At the DFT-r2SCAN level, the zirconium lead germanide Zr5Pb3Ge (P63/mcm, No. 193) shows a volume of 22.2 Å³ per atom. At the DFT-HSE06 level, Tl2CdGeTe4 (I-42m) shows a volume of 32.9 Å³ per atom. In experiments on Tl2CdGeTe4 (I-42m), the volume is 31.08 Å³/atom (175 K, diffraction). At the DFT-r2SCAN level, the zirconium cadmium carbide Zr2CdC (P63/mmc, No. 194) shows a volume of 18.4 Å³ per atom. According to r²SCAN+rVV10, the calcium tin telluride CaSn4Te5 (I4/m, No. 87) has a volume of 32.0 Å³ per atom. According to DFT-PBEsol, the hafnium tantalum carbide HfTa5C6 (C2/m, No. 12) has a volume of 11.1 Å³ per atom. According to r²SCAN+rVV10, ScSbS3 (R3m) has a volume of 22.7 Å³ per atom. According to DFT-HSE06, Ba3ZnTiWO9 (P63mc, No. 186) has a volume of 13.8 Å³ per atom. At the B3LYP level, the barium gallium tantalum oxide Ba7GaTa16O48 (Cm, No. 8) shows a volume of 16.0 Å³ per atom. According to rev-vdW-DF2, Si23CSe48 (C2) has a volume of 27.5 Å³ per atom. At the r²SCAN+rVV10 level, NdLuO3 (Pnma) shows a volume of 14.1 Å³ per atom. According to DFT-r2SCAN, Cu4Au5 (I4/mmm) has a volume of 15.0 Å³ per atom. At the DFT-r2SCAN level, gadolinium pyrogermanate (P1, No. 1) shows a volume of 13.0 Å³ per atom. Experiment gives it a volume of 13.02 Å³/atom (diffraction). According to DFT-r2SCAN, the magnesium palladium silicide MgPd4Si2 (P42/mnm, No. 136) (no spin) has a volume of 15.7 Å³ per atom. According to DFT-r2SCAN, Ag8Al intermetallic (I4/mmm, No. 139) has a volume of 17.0 Å³ per atom. At the DFT-r2SCAN level, BaIr2Si2 (P21/c) shows a volume of 20.6 Å³ per atom. At the DFT-r2SCAN level, LiSr2Ge2 (P4/mbm) shows a volume of 28.5 Å³ per atom. At the DFT-r2SCAN level, the niobium selenide Nb3Se4 (P63/m, No. 176) shows a volume of 22.0 Å³ per atom. Experiment gives it a volume of 21.48 Å³/atom (diffraction). According to DFT-r2SCAN, the platinum cadmium hydride Pt2CdH2 (I4/mmm, No. 139) has a volume of 11.3 Å³ per atom. According to DFT-HSE06, aluminum selenate (R-3, No. 148) has a volume of 13.2 Å³ per atom. At the DFT-r2SCAN level, the cesium palladium arsenide CsPd5As3 (Cmcm, No. 63) shows a volume of 19.9 Å³ per atom. According to r²SCANh, Zn15PbGe16As8P24 (P1, No. 1) has a volume of 20.8 Å³ per atom. According to DFT-r2SCAN, the strontium tantalum silicide SrTa11Si24 (C2, No. 5) has a volume of 14.9 Å³ per atom. At the DFT-HSE06 level, the manganese oxide Mn5O8 (C2/m, No. 12) shows a volume of 10.4 Å³ per atom. When it is measured, the volume is 10.42 Å³/atom (diffraction). At the DFT-r2SCAN level, the lithium tin fluoride LiSnF5 (C2/c, No. 15) shows a volume of 13.9 Å³ per atom. According to r²SCAN+rVV10, VS2 (P63/mmc) has a volume of 17.5 Å³ per atom. At the DFT-r2SCAN level, the barium gold antimonide Ba6Au3Sb (P21/m, No. 11) shows a volume of 42.5 Å³ per atom. According to DFT-r2SCAN, the bismuth indium sulfide BiIn2S4 (P4/nnc, No. 126) has a volume of 28.3 Å³ per atom. According to r²SCAN+D4, the terbium boride TbB (R-3m, No. 166) has a volume of 17.1 Å³ per atom. At the r²SCAN+rVV10 level, Ca2Ni3O8 (C2/m) shows a volume of 10.9 Å³ per atom. At the DFT-r2SCAN level, the yttrium tin carbide Y4Sn2C (I4/mmm, No. 139) shows a volume of 26.1 Å³ per atom. At the r²SCAN+rVV10 level, Ba5P4 (Pnma) shows a volume of 32.2 Å³ per atom. When it is measured, the volume is 32.10 Å³/atom (diffraction). According to r²SCAN+rVV10, In24HfAs7Se24 (P1, No. 1) has a volume of 29.2 Å³ per atom.